crystal	symmetry	case	theory	remark	result	observed
Sn2GeSiO8	No. 10	+0.75% (001) biaxial strain	GGA-PBE	-	theoretical band-gap energy 1.1 eV	-
Cd3S2Se	No. 156	+0.75% (0001) biaxial strain	GGA-PBE	-	a-axis lattice constant 4.281 Å; unit-cell parameter c 20.65 Å; calculated density 4.867 g/cm³; average nearest-neighbor distance 2.592 Å; minimum first-shell distance around Cd 2.567 Å; maximum distance from Cd to its first-shell neighbors 2.686 Å	-
C36 NbCo2	P63/mmc	+2.4% uniaxial strain along [1-100], other dimensions held	MACE-MPA-0 (machine-learned potential)	-	strain energy per atom 7.006 meV per atom; uniaxial stress σ (positive in tension) 7.125 GPa	-
ScNiAs	F-43m	-	LDA	-	electron band mass 1.02 mₑ	-
YSc6InN8	No. 65	+4.5% (001) biaxial strain	GGA-PBE	-	hole effective mass (harmonic mean over directions) 0.364 mₑ; strain energy per atom 58.57 meV per atom; average of the two in-plane principal stresses (tension taken as positive) 16.20 GPa	-
ordered AlAs0.5Sb0.5	No. 160	-	LAK	-	average volume per atom 27 Å3/atom	-
Mn2Fe2PtNi5	No. 99	+1% uniaxial strain parallel to [001]	RPBE	-	DOS near E_F (about ±0.2 eV) 0.973 states/eV per atom; spin polarization ratio near the Fermi energy -46.51 %; largest single-site spin moment (m_max) 3.467 Bohr magnetons	-
2H-AlN	-	-	PBE+D3(BJ)	-	average volume per atom 10 Å3/atom	volume = 10.43 Å³/atom (diffraction)
ordered AlP0.5As0.5	No. 8	-	PBE+D4	-	hole effective mass (harmonic mean over directions) 0.298 mₑ	-
MgGeN2	No. 160	-	PET-OMAD-S+D3(BJ) (machine-learned potential)	-	average volume per atom 12 Å3/atom	-
CoNi2Cu3	Cm	-	GGA-PBEsol	-	a-axis lattice constant 6.722 Å; cell length b 4.068 Å; unit-cell parameter c 4.809 Å; calculated density 9.291 g/cm³; average nearest-neighbor distance 2.397 Å; β (conventional cell) 94.03 °	-
InGa3Al2N6	No. 156	-	LDA	-	theoretical band-gap energy 0.9 eV	-
NbZrTaO6	P3m1	-	r²SCAN	-	theoretical band-gap energy 0.0 eV	-
6H-SiC	P63mc	-0.5% uniaxial strain along [11-20]	GGA-PBE	-	mean lateral strain ε_lat 0.070 %	-
TlCdCl3	Pm-3m	-	GGA-PBEsol	-	average volume per atom 27 Å3/atom	TlCdCl3 (Pnma): volume = 26.44 Å³/atom (diffraction)
ordered Sn0.5Si0.5O2	No. 65	-2% (001) biaxial strain	rigid-ion Morse (force field)	-	strain energy per atom 12.75 meV per atom; average of the two in-plane principal stresses (tension taken as positive) -10.39 GPa	-
L12 Pt3Ga	Pm-3m	-	MACE-MPA-0 (machine-learned potential)	-	bulk modulus B_0 212 GPa	-
SiO2	No. 141	-	HSE06@PBE	-	theoretical band-gap energy 8.2 eV	SiO2 (quartz, P3121): band gap = 9.0 eV (approximate)
PtPdSe2S2	No. 14	-0.8% (001) biaxial strain	PET-MAD-S 1.6 (machine-learned potential)	-	average volume per atom 22 Å3/atom	-
cubic PbTiO3	Pm-3m	-	GGA-PBE	without LO-TO splitting	highest Γ-point phonon frequency 462 cm⁻¹	PbTiO3 (tetragonal perovskite, P4mm): highest zone-centre phonon = 626.8 cm⁻¹ (ceramic, 300 K, unpolarised Raman)
ordered K0.5Li0.5S	No. 194	-	MACE-MPA-0+D3(BJ) (machine-learned potential)	-	E_f -0.9 eV/atom	-
TlCl	No. 225	uniaxial [001] strain of +2.25%, laterally clamped	GGA-PBE	without LO-TO splitting	highest Γ-point phonon frequency 60 cm⁻¹	unstrained TlCl (Pm-3m): zone-centre TO phonon = 63 cm⁻¹ (infrared reflectivity oscillator fit)
MnNbGa2	No. 31	-	PET-OMat-S (machine-learned potential)	not the ground state	min. optical phonon freq. at Γ (imag. as negative) 73.50 cm⁻¹	-
wurtzite BeTe	-	-	PET-OMAD-S+D3(BJ) (machine-learned potential)	-	min. optical phonon freq. at Γ (imag. as negative) 65.15 cm⁻¹	-
Pd3Au3Sn2	No. 25	-	RPBE	-	DOS near E_F (about ±0.2 eV) 0.392 states/eV per atom	-
IrCo4Al7	Pmmm	+1% biaxial strain in the (001) plane	GGA-PBE	-	maximum distance from Co to its first-shell neighbors 2.767 Å; perpendicular strain ε_⊥ along the (001) normal -0.390 %	-
ordered Hf0.5Ti0.5Si	No. 31	-1% uniaxial strain parallel to [100]	SevenNet-0 (machine-learned potential)	-	strain energy per atom 0.622 meV per atom; uniaxial stress σ (positive in tension) -1.204 GPa	-
CsRbHfF6	P3m1	-	PET-MAD-S 1.6 (machine-learned potential)	-	G_VRH 13.26 GPa; Hill-averaged Young's modulus 34.27 GPa; stiffness matrix element C11 48.08 GPa; stiffness matrix element C12 21.64 GPa; stiffness matrix element C13 18.09 GPa; stiffness matrix element C33 37.69 GPa	-
GaB5N4As2	No. 156	-	GFN1-xTB (tight binding)	without LO-TO splitting	highest Γ-point phonon frequency 1076 cm⁻¹	-
ordered Ge0.125Si0.875C	No. 6	-	PET-OMAD-S+D3(BJ) (machine-learned potential)	without LO-TO splitting	highest Γ-point phonon frequency 901 cm⁻¹	-
Hf3MoN4	No. 65	-	PET-OMat-S (machine-learned potential)	-	average volume per atom 11 Å3/atom	-
MgSn4S3Se2	Cm	-	LDA	-	average volume per atom 23 Å3/atom	-